Calculated properties

## PtS2 (space group P-3m1), free-standing 2D crystal, N = 2 layers
HSE results
calculated band gap: 1.49 eV
experimental value: PtS2 (1T layered, P-3m1): band gap = 1.03 eV (few layers, film, 3.8 nm, 77 K, STS)

## In2SeS (space group R3m), free-standing 2D crystal, N = 2 layers
GGA-PBE results
remark: doubtful
electron affinity: 4.88 eV

## rhombohedral GaF3, substitutional S on the F site (SF), S doping level: 16.7%
HSE06@PBE results
calculated gap between filled and empty levels: 2.208 eV
net spin moment of the cell: 1 μB
largest spin moment on one atom: 0.489 μB

## Hf3TiCN3 (space group P4mm), (110) surface, 4.5 Å film
r²SCAN+rVV10 results
work function: 2.86 eV

## NbP (space group I41md), (110)-oriented surface, slab thickness = 14.2 Å
HSE03 results
remark: doubtful: the step to a band edge, which was taken from another method's bands, may not hold here
ionization potential: 3.88 eV

## BiSb3Se3Te3 (space group Pm)
PET-OMat-S+D3(BJ) (machine-learned potential) results
bulk modulus: 36 GPa

## wurtzite AlSb
RPBE results
remark: doubtful: it includes the strain energy of another functional's geometry
formation energy: -0.18 eV per atom
experimental value: AlSb (F-43m): formation enthalpy = -50.4 kJ/mol, or -0.261 eV/atom (298 K)

## Ti2SiGe (space group C2/m), (010)-oriented surface, slab thickness = 5.5 Å
GGA-PBEsol results
surface energy: 1.83 J/m²

## 3R-CuInO2, (10-10)-oriented surface, slab thickness = 4.8 Å
AM05+U results
remark: doubtful: it includes the strain energy of another functional's geometry
surface energy: 1.43 J/m²

## cubic PdSe2, substitutional Co on the Pd site (CoPd), Co doping level: 12.5%
optB86b-vdW results
density of states within about 0.4 eV of the Fermi level: 0.595 states/eV per atom

## GeSe, free-standing 2D crystal
HSE03 results
electron affinity: 3.30 eV

## TiHf3C2N2 (space group P4mm)
GGA-PBE results
remark: without LO-TO splitting
highest zone-center phonon frequency: 611 cm⁻¹